KCa2TaO5 in Immm by r²SCAN => E_f -3.05 eV/atom
ordered CaSe0.25Te0.75 in Cmmm, No. 65 by WC => average volume per atom 29.8 Å^3/atom
manganese hafnium oxide MnHfO3 in R-3, No. 148, constrained to the MnPtO3 lattice by mBEEF => computed electronic band gap 3.02 eV
hafnium gallium antimonide Hf2GaSb3 in P-4m2, No. 115, at 4.5 GPa by HISS => average volume per atom 21.0 Å^3/atom
Ca-Zn compound Ca4Zn in I4/mmm, No. 139 by GGA-PBEsol => C33 34.10 GPa, C44 15.55 GPa, VRH Poisson's ratio 0.242, speed of sound (longitudinal, polycrystalline) 4.293 km/s, isotropic aggregate V_S 2.504 km/s, elastic Debye temperature θ_D 256.6 K
Ag2In5Al in I4/mmm by MACE-MPA-0 (machine-learned potential) => incompressibility 47 GPa
Rh-Pd-Al compound Rh2PdAl in P4/mmm, No. 123, constrained to the Rh2CuAl lattice by HISS => electronic density of states near the Fermi level (within about 0.2 eV) 0.533 states/eV per atom, average electron speed at the Fermi level 4.721 10⁵ m/s
SeOF2 in P1, No. 1 by rVV10 (remark: without LO-TO splitting) => ω_max(Γ) 931 1/cm
Sr4MgZnAl2In4 in P1 by PET-OMat-S (machine-learned potential) => E_f -0.35 eV/atom
LiAgSO4 in I-4, No. 82 by r2SCAN+D3(BJ) (remark: without LO-TO splitting) => ω_max(Γ) 1097 1/cm
Sc-Ti-Al compound Sc2TiAl in Fm-3m, No. 225 by GGA-PBEsol => electronic density of states near the Fermi level (within about 0.2 eV) 1.078 states/eV per atom, average electron speed at the Fermi level 2.637 10⁵ m/s, spin polarization near E_F 44.29 %, Hill-averaged shear modulus G_H 35.53 GPa, aggregate Young's modulus Y (VRH) 92.72 GPa, C11 96.90 GPa
Mg-Hf-Ir-Ga compound MgHfIrGa in F-43m, No. 216 by TM => computed electronic band gap 1.12 eV
Ba2GeSe4 in Ama2, No. 40, biaxially strained by -2.4% in the (001) plane by PET-OMAD-S (machine-learned potential) => E_strain 4.252 meV atom⁻¹, direction-averaged in-plane stress σ_ip (positive for tension) -0.931 GPa
Sn2Bi2TeS4 in Cm, No. 8 by SevenNet-l3i5 (machine-learned potential) => E_f -0.33 eV/atom
Hg7Se6Te in R3m, No. 160, at 2 GPa by MS-B86bl => computed electronic band gap 0.00 eV
Mg-Pt-In compound MgPt2In in I4/mmm, No. 139, biaxially strained by -3% in the (001) plane by optB88-vdW => computed electronic band gap 0.00 eV
Li7O2I3 in I4/mmm, No. 139 by GGA-PBEsol => C33 26.64 GPa, C44 20.42 GPa, VRH Poisson's ratio 0.202, speed of sound (longitudinal, polycrystalline) 3.680 km/s, isotropic aggregate V_S 2.250 km/s, elastic Debye temperature θ_D 292.2 K
KLiTl2O2 in Cm by r²SCAN => computed electronic band gap 1.67 eV
ordered Al0.5Ga0.5Co in Fm-3m, No. 225 by GGA-PBEsol => electronic density of states near the Fermi level (within about 0.2 eV) 0.585 states/eV per atom, average electron speed at the Fermi level 2.779 10⁵ m/s
Li2ZrF6 in P-31m by PET-MAD-S 1.6+D3(BJ) (machine-learned potential) => average volume per atom 10.8 Å^3/atom; vs observed: volume 11.09 Å³/atom (diffraction)
lanthanum platinum gallium germanide LaPt2GaGe in I4mm, No. 107 by LDA => E_f -0.91 eV/atom
Sc-Zr-Co-Zn compound ScZrCoZn in P4mm, No. 99, shear strain of +1.5% between the [001] and [100] directions by PBEsol+DMFT => maximum PM-phase persistent d-shell moment 0.482 μ_B, maximum equal-time d-shell moment 1.504 μ_B, ratio of the quasiparticle effective mass to the band mass 1.385
ordered In0.8Al0.2As0.2Sb0.8 in R3m, No. 160 by r²SCAN => lowest zone-center optical phonon frequency (negative if imaginary) 28.11 1/cm
Mg-La compound Mg3La in I4/mmm, No. 139 by r2SCAN+SOC => electronic density of states near the Fermi level (within about 0.2 eV) 0.667 states/eV per atom
Cu2CdGeSe2S2 in P1, No. 1 by SOGGA => average volume per atom 20.8 Å^3/atom
Sn3S4Te2 in P3m1, No. 156 by vdW-DF3-opt2 => electronic density of states near the Fermi level (within about 0.2 eV) 0.335 states/eV per atom
Cd-Hf-Zn compound CdHfZn in I4mm, No. 107 by r²SCAN => average volume per atom 18.6 Å^3/atom
ordered Zr0.5Ti0.5Se1.5Te0.5 in P3m1, No. 156 by r2SCAN+rVV10 => cell length a 3.729 angstrom, lattice constant c 12.60 angstrom, calculated density 5.512 g/cm3, mean nearest-neighbour distance 2.655 angstrom
Ga2AlNP2 in Imm2, No. 44, biaxially strained by -2% in the (001) plane by PET-OMAD-S+D3(BJ) (machine-learned potential) => E_strain 6.123 meV atom⁻¹, direction-averaged in-plane stress σ_ip (positive for tension) -3.007 GPa
LaPd2Al3 in P6/mmm by LDA => E_f -0.86 eV/atom
behierite (BTaO4) by r²SCAN => C33 668.7 GPa, C44 169.8 GPa, VRH Poisson's ratio 0.260, speed of sound (longitudinal, polycrystalline) 8.139 km/s, isotropic aggregate V_S 4.635 km/s, elastic Debye temperature θ_D 740.6 K
Ti4AsPS4 in P2/m, No. 10 by BEEF-vdW => average volume per atom 19.2 Å^3/atom